Calculated properties

| Compound | Space group | Method | Remark | Result | experiment |
|---|---|---|---|---|---|
| SrYNi2P2 | P-3m1 | r2SCAN | - | interband ε2 (3 eV) 4.7; interband ε2 (5 eV) 7.1 | - |
| CsRbHfBr6 | P-31c | r2SCAN+rVV10 | - | nearest neighbours (Hf–Br) 2.61 Å; nearest neighbours (Rb–Br) 3.44 Å; nearest neighbours (Cs–Br) 3.54 Å | - |
| MgCl2·4H2O | Pbcn | r2SCAN+rVV10 | - | electrons per atom (filled shells, O 2p) 5.1; band centre from the valence band top (filled shells, O 2p) -3.56 eV; electrons per atom (filled shells, H 1s) 0.4; band centre from the valence band top (filled shells, H 1s) -6.27 eV; electrons per atom (filled shells, Cl 3p) 5.7; band centre from the valence band top (filled shells, Cl 3p) -0.54 eV | - |
| Mg4CoSn | Immm | r2SCAN | - | resistivity times mean free path along worst axis 49.4 ×10⁻¹⁶ Ω m²; spin polarisation of current 82 % | - |
| Ti2VMn5B2 | P4/mbm | r2SCAN | - | net magnetic moment 0.7 μB per atom | - |
| La3PS2 | P-3m1 | r2SCAN+rVV10 | - | unscreened plasma energy of free electrons 4.53 eV; lowest plasmon 1.78 eV; width of clear window above plasmon 0.05 eV; sunlight absorbed by an opaque piece 50 %; daylight through a 10 nm film 76 %; width of hyperbolic range 0.00 eV | - |
| La2ZrPt3Si4 | P-4m2 | r2SCAN | - | states at Fermi level with spin-orbit coupling 0.38 per eV per atom; cohesive energy with spin-orbit coupling 5.85 eV/atom | - |
| ScNi9Zn2 | P4/mmm | r2SCAN | - | interband ε2 (3 eV) 11; interband ε2 (5 eV) 7.1 | - |
| Y2Cu5Zn12 | R-3m | r2SCAN | - | interband ε2 (3 eV) 14; interband ε2 (5 eV) 6.4 | - |
| Pd8AuBi2 | Imm2 | r2SCAN | - | states at the Fermi level per eV per atom of its element (Pd 4d) 0.43; states at the Fermi level per eV per atom of its element (Au 5d) 0.15; states at the Fermi level per eV per atom of its element (Bi 6s) 0.12; states at the Fermi level per eV per atom of its element (Bi 6p) 0.51 | - |
| CsRb4KSb2 | P-6m2 | r2SCAN+rVV10 | - | nearest neighbours (Cs–Sb) 3.66 Å; nearest neighbours (K–Sb) 3.66 Å; nearest neighbours (Rb–Rb) 3.66 Å; nearest neighbours (Rb–Sb) 3.69 Å | - |
| La2NiIr2 | Immm | r2SCAN | - | interband ε2 (0.5 eV) 62; interband ε2 (0.75 eV) 46; interband ε2 (1 eV) 31; interband ε2 (1.25 eV) 27; interband ε2 (1.5 eV) 28; interband ε2 (2 eV) 26 | - |
| ZnVAsO6 | P-31c | r2SCAN | - | mean Bader charge (Zn) 1.47 e; mean Bader charge (V) 2.37 e; mean Bader charge (As) 2.90 e; mean Bader charge (O) -1.12 e | - |
| BiCrGeO5 | P-1 | r2SCAN+U | - | formation energy -1.9 eV per atom | - |
| FeRhPt | Cmcm | r2SCAN | - | interband ε2 (3 eV) 17; interband ε2 (5 eV) 5.6 | - |
| barium germanate (BaGeO3) | P-1 | r2SCAN | - | electrons per atom (filled shells, Ba 5p) 5.9; band centre from the valence band top (filled shells, Ba 5p) -9.95 eV; electrons per atom (filled shells, Ge 4s) 0.5; band centre from the valence band top (filled shells, Ge 4s) -6.52 eV; electrons per atom (filled shells, Ge 4p) 1.0; band centre from the valence band top (filled shells, Ge 4p) -3.34 eV | - |
| Na2GaCrF8 | Cmmm | r2SCAN+U | - | Curie Weiss temperature -0.076 K | - |
| Sr2MgAg3Ga4 | P-4m2 | r2SCAN | - | resistivity times mean free path along worst axis 21.2 ×10⁻¹⁶ Ω m² | - |
| CaLaCu2Ge4 | Amm2 | r2SCAN | - | colour CIELAB (L*) 76; colour CIELAB (a*) 2; colour CIELAB (b*) 2; colour CIELAB (C*) 3 | - |
| Ca3AuZn2 | P4/mmm | r2SCAN | - | formation energy -0.4 eV per atom | - |
| ScMnFeC2 | I-4m2 | r2SCAN | - | volume 10 Å³ per atom | - |
| Rb4KAt5 | Immm | r2SCAN+rVV10 | - | formation energy -1.5 eV per atom | - |
| DyRhBi | P-62m | r2SCAN | - | interband ε2 (3 eV) 18; interband ε2 (5 eV) 11 | - |
| ScCoAl3 | Pnma | r2SCAN | metallic, and in good metals electrons carry most of the heat | bulk over shear modulus 1.85; longitudinal sound speed 6.94 km/s; transverse sound speed 3.89 km/s; mean sound speed 4.33 km/s; Debye temperature 510 K; minimum lattice thermal conductivity 1.3 W/(m K) | - |
| Ti2CrCoPt2Al2 | P-4m2 | r2SCAN | - | log moment slope with log volume 2.28; hydrostatic bulk modulus 186 GPa | - |
| Zr3Pd2Si4 | C2/m | r2SCAN | - | bulk modulus 159 GPa | - |
| Co2Ti3W(PO4)6 | R3 | r2SCAN+U | - | effective density of valence states at 300 K 5.7e+20 per cm³; distance to the next valence band of its spin 0.17 eV; distance to the valence top of the other spin 2.47 eV | - |
| K2Mn(SO4)2·4H2O | P-1 | r2SCAN+U | - | volume 11 Å³ per atom | K2MnH8S2O12 (C2/c): volume = 11.36 Å³/atom (diffraction) |
| Ti7Ga2 | P-3m1 | r2SCAN | - | interband ε2 (3 eV) 16; interband ε2 (5 eV) 7.3 | - |
| CsHgRuBr6 | C2 | r2SCAN+rVV10 | - | nearest neighbours (Ru–Br) 2.47 Å; nearest neighbours (Hg–Br) 2.77 Å; nearest neighbours (Cs–Br) 3.52 Å | - |
| Rb3CeBi3S8 | R-3m | r2SCAN+rVV10 | - | mean Bader charge (Rb) 0.81 e; mean Bader charge (Ce) 1.95 e; mean Bader charge (Bi) 1.39 e; mean Bader charge (S) -1.07 e | - |
| TlGdI4 | P-1 | r2SCAN+rVV10 | - | magnetisation 0.35 T | - |